Computed values

According to optB86b-vdW, cubic TiBr<sub>4</sub> has a mean atomic volume of 34.2 Å^3/atom. In experiments on it, the volume is 35.67 Å³/atom (diffraction).
According to BLYP, ferruccite (NaBF<sub>4</sub>) (#63) has a mean atomic volume of 13.1 Å^3/atom. In experiments on it, the volume is 12.11 Å³/atom (diffraction).
According to BEEF-vdW, CsCl-type YRh has a mean atomic volume of 20.5 Å^3/atom. Measurements on it find a volume of 19.77 Å³/atom (diffraction).
According to HSEsol, rock-salt SnTe (Fm-3m) has a computed bandgap of 0.07 eV. When it is measured, the band gap is 0.18 eV (NaCl type, 300 K).
According to r2SCAN, orthorhombic Bi2ZnB2O7 (#32) has a static dielectric constant κ of 19.8. In the lab, it shows a static permittivity of 18.5 (orthorhombic, single crystal, 298 K, component eps22, constant stress).
According to vdW-DF-cx, chalcopyrite CuInSe<sub>2</sub> (#122) has a C<sub>33</sub> of 77.3 GPa, a C<sub>44</sub> of 29.5 GPa and a C<sub>66</sub> of 29.4 GPa.
At the rev-vdW-DF2 level, Ni2VGa (Fm-3m) shows a spin magnetic moment of Ni of 0.00 Bohr magnetons and a spin magnetic moment of V of 0.00 Bohr magnetons.
At the PBE+D3 level, 2H-GaS (remark: of the electrons alone, at long wavelengths) shows a refractive index n of 2.55 and a birefringence of 0.300. Experiment gives it a refractive index of 2.715 (at 633 nm).
At the vdW-DF3-opt2 level, alpha-Ce<sub>3</sub>Al shows a lattice parameter a of 6.672 Å and a unit-cell parameter c of 5.167 Å. As measured, Ce3Al (P63/mmc) has a = 7.05, c = 5.462 Å (α, A3).
At the r²SCAN0 level, magnesite (MgCO<sub>3</sub>) (#167) shows a ΔE<sub>f</sub> of -2.25 eV atom⁻¹. As measured, MgCO3 (R-3c) has a formation enthalpy of -1096 kJ/mol (298 K).
According to r2SCAN, orthorhombic BaBr<sub>2</sub> (#62) has a mean atomic volume of 34.9 Å^3/atom. Measurements on it find a volume of 33.90 Å³/atom (diffraction).
According to r²SCAN+D4, trigonal LiSrAlF<sub>6</sub> (#163) has a ΔE<sub>f</sub> of -3.89 eV atom⁻¹.
According to r2SCAN, Sb2O5 (C2/c) has an atomization energy per atom of 4.13 eV atom⁻¹. In the lab, it shows a cohesive energy of 4.2 eV per atom.
At the revTPSS level, 9R-BaRuO<sub>3</sub> (#166) shows a spin magnetic moment of Ru of 0.72 Bohr magnetons.
According to rev-vdW-DF2, anatase TiO2 (I41/amd) has a mean atomic volume of 11.5 Å^3/atom. When TiO2 (I41/amd) is measured, the volume is 11.36 Å³/atom (diffraction).
At the AM05 level, CoTiO3 (R-3) (remark: the same as without the splitting, since it is a metal in AM05) shows a highest Γ-point phonon frequency including LO-TO splitting of 650 cm^-1.